{"compound": "CaPdF6", "space_group": "Fm-3m", "method": "HSE06", "calculated Eg^dir [eV]": 4.485, "arithmetic mean of the Voigt and Reuss shear moduli [GPa]": 22.95, "VRH Young's modulus [GPa]": 60.89, "single-crystal elastic constant C11 [GPa]": 145.8, "single-crystal elastic constant C12 [GPa]": 14.78, "single-crystal elastic constant C44 [GPa]": 9.28}
{"compound": "Ti2VBi", "space_group": "P4/mmm", "method": "HSE06", "cell volume per atom [Å³/atom]": 17.5}
{"compound": "PdIr2Si2", "space_group": "P-3m1", "method": "PET-MAD-S 1.6 (machine-learned potential)", "lowest optical phonon frequency at Γ (imaginary shown as negative) [cm-1]": 109.7}
{"compound": "HfNiSi4", "space_group": "R-3m", "method": "r2SCAN", "basal-plane resistivity due to electron-phonon scattering at room temperature [μΩ-cm]": 42.24, "c-axis resistivity due to electron-phonon scattering at room temperature [μΩ-cm]": 23.77, "EPC constant λ": 0.391, "electron mean free path at room temperature [nm]": 6.920}
{"compound": "CsCl-type AuMg", "system": "(001) plane strained biaxially by +1.5%", "method": "MACE-MPA-0 (machine-learned potential)", "lowest optical phonon frequency at Γ (imaginary shown as negative) [cm-1]": 177.2}
{"compound": "RbLi2As", "space_group": "R3m", "method": "PBEsol", "bulk modulus K [GPa]": 20}
{"compound": "VRh", "space_group": "Cmmm", "system": "uniaxial strain ε = +0.8% along [001]", "method": "r2SCAN", "cell volume per atom [Å³/atom]": 13.4, "observed": "unstrained VRh (P4/mmm): volume 13.58 Å³/atom (diffraction)"}
{"compound": "2H-SiC", "system": "sheared by +4.5% between the [11-20] and [1-100] axes", "method": "PET-OMAD-S (machine-learned potential)", "ΔE vs. the undeformed cell [meV/atom]": 12.14, "shear component of the stress tensor [GPa]": 8.313}